DFT results

| Formula | Space group | Case | Theory | Remark | Result | measured |
|---|---|---|---|---|---|---|
| Fe3Li2TeO8 | P63mc | +4.5% biaxial strain in the (0001) plane, other dimensions held | PBEsol | - | total magnetic moment per atom 0.99 μB per atom | - |
| intermetallic NbVW2 | P2/m | +2.4% uniaxial strain along [010], other dimensions held | PBE | - | mean nearest-neighbour distance 2.726 Å; shortest W nearest-neighbour distance 2.706 Å; distance from W to its farthest first-shell neighbor 3.215 Å | - |
| Ag3Au5 | I4/mmm | +2% biaxial strain in the (110) plane | SevenNet-l3i5 (machine-learned potential) | - | strain-induced change in total energy 2.565 meV atom⁻¹; mean in-plane stress σ∥ (positive = tensile) 1.052 GPa | - |
| tin oxide SnO | - | two-dimensional crystal, -1.5% uniaxial strain along a shortest lattice vector | r2SCAN | - | CBM depth below vacuum 2.36 eV | - |
| ordered In0.5Ga0.5Se | P4/mmm | - | r2SCAN | - | lowest zone-center optical phonon frequency (negative if imaginary) 53.46 cm-1 | - |
| beta-Ge3N4 | P63/m | +2.4% biaxial strain in the (0001) plane | HSE06@PBE | - | calculated smallest valence-to-conduction band gap at the same k-point 2.811 eV | - |
| yttrium scandium nitride YSc4N5 | I4/m | - | optB88-vdW | doubtful: the gap is so narrow that the bands may be crossed or inverted | calculated smallest valence-to-conduction band gap at the same k-point 0.672 eV | - |
| Ge2Bi2Te5 | Cm | +1% biaxial strain in the (010) plane | PET-OMAD-S (machine-learned potential) | - | strain-induced change in total energy 1.406 meV atom⁻¹; mean in-plane stress σ∥ (positive = tensile) 0.705 GPa | - |
| tantalum oxide Ta2O5 | Cm | +1.6% uniaxial strain along [001] | r2SCAN | - | directional harmonic mean hole mass ⟨1/mh*⟩⁻¹ 2.280 m_e | - |
| rock salt SrSe | Fm-3m | - | LDA | - | volume per atom 28.9 Å3/atom | volume 30.23 Å³/atom (diffraction) |
| intermetallic MnFePtCo | Pmmm | - | PBEsol | - | total magnetic moment per atom 0.00 μB per atom | - |
| YTaO4 | Cmmm | - | SevenNet-0 (machine-learned potential) | - | G_Hill 62.80 GPa; polycrystalline Young's modulus (Hill) 167.1 GPa; Poisson's ratio (Voigt–Reuss–Hill average) 0.330; polycrystalline longitudinal elastic wave velocity vl 6.059 km s⁻¹; isotropic aggregate VS 3.051 km s⁻¹; Debye temperature derived from elastic moduli 425.7 K | YTaO4 (P2/c): Young's modulus 182 GPa (film, nanoindentation) |
| titanium molybdenum phosphide TiMoP | Pmn21 | - | optB86b-vdW | - | density of states within about 0.4 eV of the Fermi energy 0.579 states/eV per atom | - |
| vacancy-ordered double perovskite K2PtBr6 | Fm-3m | +3% biaxial strain in the (001) plane, other dimensions held | LDA | without LO-TO splitting | highest phonon wavenumber at q = 0 (without LO–TO splitting) 243 cm-1 | unstrained K2PtBr6 (cubic, Fm-3m): highest zone-centre phonon 251 cm⁻¹ (powder, infrared and INS) |
| AgBiO2 | R-3m | - | PBE | without LO-TO splitting | highest phonon wavenumber at q = 0 (without LO–TO splitting) 523 cm-1 | - |
| 4H-SiC | - | -1.5% biaxial strain in the (0001) plane | PBEsol+D3 | - | average electron effective mass 0.34 m_e | unstrained SiC (4H, P63mc): electron mass 0.36 m_e (conductivity) |
| WHfCSi | R3m | -0.8% biaxial strain in the (0001) plane | PET-MAD-S 1.6 (machine-learned potential) | - | volume per atom 13.9 Å3/atom | - |
| Na3As-type Li3P | - | - | WC | - | bulk modulus K 40 GPa | bulk modulus 30 GPa (hexagonal Na3As-type, powder, 300 K, XRD pressure-volume data) |
| SnSO4 | Pnma | - | LDA | - | calculated smallest valence-to-conduction band gap at the same k-point 4.004 eV | - |
| Ge2P2Te | - | two-dimensional crystal | PBEsol | - | cell length a 3.600 Å; mean nearest-neighbour distance 2.422 Å; height difference Δz between the highest and lowest atoms 7.668 Å; shortest Te nearest-neighbour distance 2.772 Å; distance from Te to its farthest first-shell neighbor 2.772 Å | - |
| ZnSnO3 | R32 | - | RPBE | - | directional harmonic mean hole mass ⟨1/mh*⟩⁻¹ 1.722 m_e | - |
| lanthanum zinc titanium oxide La2ZnTi3O10 | I-4m2 | - | PBE | - | enthalpy of formation -3.03 eV per atom | - |
| alpha-MnTe | P63/mmc | -4.5% uniaxial strain along [0001], other dimensions held | LDA | - | ⟨vF⟩ 3.037 10⁵ m/s; max. atomic spin moment ms 3.611 Bohr magnetons | unstrained MnTe (NiAs type, P63/mmc): ordered moment 5 μB (for Mn) |
| Si2GeSn | P3m1 | - | PW91 | - | volume per atom 25.1 Å3/atom | - |